Calculated properties

Task: estimate the PET-OMAD-S (machine-learned potential) result for KNaZn2F6 [Fm-3m] (at 6 GPa) (remark: without LO-TO splitting).
Answer: top zone-centre optical mode 600 cm⁻¹

Task: estimate the LDA (VWN) result for TaNbAsP [#44] (at 7.5 GPa).
Answer: D(E) averaged from about 0.2 eV below to about 0.2 eV above EF 0.162 states/eV per atom

Q: What does GGA-PBEsol give for ordered Sc0.8In0.2N [#166]?
A: The a-axis lattice constant is 3.198 Å, the unit-cell parameter c is 38.85 Å, the crystal density is 5.280 g/cc, the average nearest-neighbour interatomic distance is 2.244 Å, the d_min(N–first shell) is 2.223 Å and the distance from nitrogen to the furthest atom in its first coordination sphere is 2.302 Å.

Experiment gives InF3 (R-3c) at ambient pressure a volume of 15.19 Å³/atom (diffraction).
Task: estimate the GGA-PBEsol result for InF3 [#164] (at 12 GPa).
Answer: mean atomic volume 12 Å3/atom

Q: What does rigid-ion Morse (force field) give for ordered Ge0.5Si0.5O2 [#65] (+2% uniaxial strain along [010])?
A: The mean atomic volume is 9 Å3/atom.

When Ba2In2O5 (Ima2) is measured, the optical gap is 2.94 eV (at an unstated temperature, by diffuse reflectance spectroscopy, on a polycrystal).
Task: estimate the GGA-PBEsol result for Ba2In2O5 [#46] (-2.25% uniaxial strain along [100], other dimensions held).
Answer: calculated Eg^dir 1.033 eV

Q: What does GGA-PBE give for Pb2NbRuO6 [#123] (-2.25% biaxial strain in the (001) plane)?
A: The magnetic moment per atom is 0.1 Bohr magnetons per atom.

Task: estimate the GGA-PBEsol result for Li2PbTa2O7 [#139].
Answer: hole effective mass mh* harmonically averaged over directions 1.058 m_e

Task: estimate the GGA-PBEsol result for In4Al2As3Sb3 [P3m1].
Answer: mean atomic volume 30 Å3/atom

Task: estimate the PBE+D4 result for ordered Mg0.5Cd0.5S [#166] (-2.4% uniaxial strain along [11-20]).
Answer: calculated Eg^dir 1.567 eV

Q: What does GGA-PBE give for ordered Sn0.25Ge0.75O2 [#47]?
A: The mean atomic volume is 10 Å3/atom.

Q: What does GGA-PBEsol give for PbGe3 [C2/m]?
A: The calculated E_gap is 0.0 eV.

Q: What does PET-OMat-S (machine-learned potential) give for FePdB2 [Imma]?
A: The mean atomic volume is 9 Å3/atom.

Task: estimate the r²SCAN result for PdFe3 [C2/m] (remark: not the ground state; doubtful: it includes the strain energy of another functional's geometry).
Answer: heat of formation 0.3 eV/atom

Task: estimate the GGA-PBEsol result for Ba2Mn3As2O2 [#119] (-1% uniaxial strain along [110]) (remark: doubtful).
Answer: DOS spin polarization near EF -43.61 %

Q: What does revPBE give for ordered W0.125Mo0.875 [#10] (+1.6% biaxial strain in the (100) plane)?
A: The D(E) averaged from about 0.2 eV below to about 0.2 eV above EF is 0.637 states/eV per atom.